DFT results

Crystal; Space group; Case; Theory; Remark; Result; experiment
YbOCl (ytterbium oxychloride); Pmmn; -; r2SCAN+rVV10; the magnetic order is undecided; "largest atomic moment 0.92 μB; magnetisation 0.19 T; lead of parallel spins over the best other order 0.0 meV per magnetic atom"; YbOCl (layered trigonal R-3m): saturation moment per atom = 0.5333 μB (single crystal, in a saturating field, along c, 1.8 K, vibrating sample magnetometry)
double perovskite Ba2MgMoO6; -; -; r2SCAN meta-GGA; -; "density 6.14 g/cm³; cohesive energy 5.74 eV/atom"; -
Sr2CuO3 (distrontium cuprate); Immm; -; r2SCAN+rVV10; -; "density 5.55 g/cm³; energy above competing phases -35 meV/atom; cohesive energy 5.14 eV/atom"; -
BBr3FrH; Pnma; -; HSE06+D3; -; volume 28.5 Å³/atom; -
BaPdS3Ti; Cmcm; -; r2SCAN meta-GGA; -; calculated band gap 0.00 eV; -
CoMg3O4; Pm-3m; -; r2SCAN meta-GGA; -; volume 9.3 Å³/atom; -
BeLiNi2Si2; P-3m1; -; r2SCAN meta-GGA; -; volume 10.4 Å³/atom; -
TiAs2O7 (titanium pyroarsenate); C2/c; -; r2SCAN meta-GGA; -; "density 4.07 g/cm³; energy above competing phases -47 meV/atom; cohesive energy 4.92 eV/atom"; -
CrB-type vanadium monoboride; Cmcm; -; DFT (PBE); -; "density 5.65 g/cm³; energy above competing phases -53 meV/atom; cohesive energy 6.67 eV/atom; states at Fermi level 0.31 per eV per atom"; density = 5.62 g/cm³ (X-ray density)
CCe2N2O2; P-3m1; -; the free ion's multiplets; -; free f ion's effective moment at 300 K 2.6 μB; -
InSiSe3; R-3; orbitals: In Se Si; r2SCAN+rVV10; -; share of Si p at the bottom of a free layer's empty states 4 %; -
Nb3Sc2Si4; Pnma; -; r2SCAN meta-GGA; -; "density 5.28 g/cm³; energy above competing phases -81 meV/atom; cohesive energy 5.98 eV/atom; states at Fermi level 0.33 per eV per atom"; -